## ScCuCaS<sub>3</sub> [Cmcm, orthorhombic]
HSE results
computed bandgap: 1.9 eV

## NbCs<sub>2</sub>O<sub>3</sub>F [Cm, monoclinic]
HSE results
computed minimum direct band gap: 4.71 eV

## Au<sub>9</sub>Y [P4/m, tetragonal]
r2SCAN, from the optical spectrum results
Drude plasma frequency: 5.37 eV

## Pb<sub>3</sub>CN<sub>2</sub>S<sub>2</sub> [C2/m, monoclinic], gap: HSE06, wavelength: 589, thickness: 500
an independent-particle absorption spectrum (r2SCAN+rVV10, shifted to HSE06's gap) results
computed energy of the absorption threshold above the fundamental gap: 0.22 eV
RI at 589 nm: 3.32
birefringence at 589 nm: 0.555

## TaCsF<sub>6</sub> [Ia-3, cubic]
r²SCAN results
optical permittivity ε<sub>opt</sub>: 2.00
min. optical phonon freq. (Γ point): -25 cm-1
maximum phonon frequency ω<sub>max</sub> at Γ (with NAC): 688 cm-1

## InSc<sub>2</sub>H<sub>2</sub> [I4/mmm, tetragonal]
r²SCAN results
electrical resistivity of a square nanowire 8 nm wide at 300 K (r2SCAN): 26.1 micro-ohm cm

## Hf<sub>5</sub>Si<sub>3</sub>C [P6<sub>3</sub>/mcm, hexagonal]
GGA-PBEsol results
full-QHA α<sub>V</sub>/3 at 300 K (PBEsol): 7.8 ppm/°C
fraction of the positive thermal expansion canceled by negative-Grüneisen modes at 300 K (PBEsol): 0.0 %
mismatch in average coefficient of linear thermal expansion (CLTE) between 300 and 1000 K against a reference of 8 × 10⁻⁶/K (PBEsol): 0.2 ppm/°C

## A15 Mo3Ge [Pm-3n]
PBEsol with the coupling to phonons results
linear specific heat coefficient: 6.75 mJ/(mol K²)

## Hg<sub>2</sub>BaLi<sub>5</sub> [R-3m, rhombohedral]
r²SCAN results
net spin moment: 0.0 Bohr magnetons per atom

## Zn2NBr [I-42d]
DD-r2SCANH with spin-orbit coupling results
computed bandgap: 3.5 eV
measured: Zn2NBr (Pna21): band gap 3.28 eV

## VO<sub>2</sub>F [Pc, monoclinic]
r²SCAN results
net spin moment: 0.0 Bohr magnetons per atom

## Nb<sub>2</sub>Si [I4/mcm, tetragonal]
r²SCAN results
E<sub>form</sub>: -0.6 eV per atom